{"formula": "lanthanum cobalt oxide LaCoO3", "sg": "#160", "experimental value": "LaCoO3 (Pm-3m): volume 11.15 Å³/atom (diffraction)", "xc": "r2SCAN+U", "V/N [Å^3/atom]": 14.2}
{"formula": "gamma-Ni2O4Si", "xc": "r2SCAN+U", "current spin polarization along the optimal direction [%]": 0.0, "largest altermagnetic splitting between spin-up and spin-down bands [eV]": 0.00, "mean altermagnetic spin-splitting energy ⟨ΔE⟩ [eV]": 0.000, "energy by which the lowest altermagnetic ordering is favored over its best non-AM competitor [meV per magnetic atom]": -10.6}
{"formula": "LiCu3S2", "sg": "Ibam", "xc": "r2SCAN+rVV10", "calculated minimum direct energy gap [eV]": 1.09}
{"formula": "lithium gallium hydride LiGaH4", "sg": "#20", "xc": "r²SCAN", "density [g/cc]": 1.71, "E_compound − E_competing phases [meV atom⁻¹]": 19, "E_coh [eV atom⁻¹]": 2.44}
{"formula": "Ba2Cu2MnO2Se2", "sg": "#139", "xc": "r²SCAN", "formation energy [eV atom⁻¹]": -1.66}
{"formula": "sodium iron titanium oxide NaFe3TiO7", "sg": "#5", "xc": "r2SCAN+U", "calculated VBM–CBM gap [eV]": 2.85}
{"formula": "barium lanthanum copper oxide Ba3LaCu3O8", "sg": "#107", "xc": "r²SCAN", "V/N [Å^3/atom]": 15.4}
{"formula": "C2N2S", "sg": "#63", "experimental value": "C2N2S (Pbca): volume 18.88 Å³/atom (diffraction)", "xc": "r2SCAN+D4", "V/N [Å^3/atom]": 19.0}
{"formula": "Ho5Tl3", "sg": "P63/mcm", "xc": "r²SCAN", "V/N [Å^3/atom]": 28.4}
{"formula": "K2SiSnTe4", "sg": "#121", "xc": "HSE06", "calculated VBM–CBM gap [eV]": 1.00}
{"formula": "manganese iron oxide MnFe2O4", "sg": "#8", "experimental value": "MnFe2O4 (Fd-3m): volume 10.96 Å³/atom (diffraction)", "xc": "r²SCAN", "V/N [Å^3/atom]": 10.7}
{"formula": "Hf6Rh3Au4Sn7", "sg": "R3", "xc": "r²SCAN", "density [g/cc]": 11.06, "E_coh [eV atom⁻¹]": 5.15, "DOS at EF [per eV per atom]": 0.68}
{"formula": "CdNi2O6Te", "sg": "#146", "xc": "r2SCAN+U", "net magnetic moment μ [μ_B/atom]": 0.00}
{"formula": "TlIn2AlF6", "sg": "I4/mmm", "xc": "HSE06", "calculated minimum direct energy gap [eV]": 3.16}
{"formula": "CsBa2Ta3O10", "sg": "P4/mmm", "xc": "PBE", "calculated minimum direct energy gap [eV]": 2.46}
{"formula": "CdI2-type Cl2Ti", "sg": "#164", "xc": "r2SCAN+rVV10", "maximum local magnetic moment [Bohr magnetons]": 1.40, "net magnetization [T]": 0.00, "FM stabilisation energy against the most favourable competing order [meV per magnetic atom]": -77}
{"formula": "intermetallic YFe3Co2", "sg": "#65", "case": "transition: Curie", "xc": "r2SCAN linear response, mean field", "MFA Curie temperature from linear-response Jij [K]": 2399}
{"formula": "FMnO2Sc", "sg": "#9", "xc": "BEEF-vdW", "V/N [Å^3/atom]": 12.6}
{"formula": "Cu3PTe4", "sg": "I-42m", "xc": "r2SCAN+rVV10", "net magnetic moment μ [μ_B/atom]": 0.00}
{"formula": "manganese technetium oxide MnTcO3", "sg": "#148", "xc": "PBE with spin-orbit coupling, self-consistent", "MCA constant K calculated self-consistently with PBE [MJ/m³]": 1.88, "MCA energy per magnetic site (SCF, PBE) [meV]": 0.333}
{"formula": "rubidium copper nickel fluoride RbCuNiF6", "sg": "#216", "xc": "r2SCAN+U", "calculated minimum direct energy gap [eV]": 1.51}
{"formula": "potassium nickel arsenide K2NiAs2", "sg": "#63", "xc": "PBE", "density [g/cc]": 3.49, "E_coh [eV atom⁻¹]": 2.91}
{"formula": "LaO6SbTi", "sg": "#149", "xc": "r²SCAN", "electronic part of the relative permittivity at the r²SCAN level": 4.24}
{"formula": "nickel manganese tungsten oxide NiMnWO6", "sg": "#102", "xc": "r2SCAN+U", "net magnetic moment μ [μ_B/atom]": 0.00}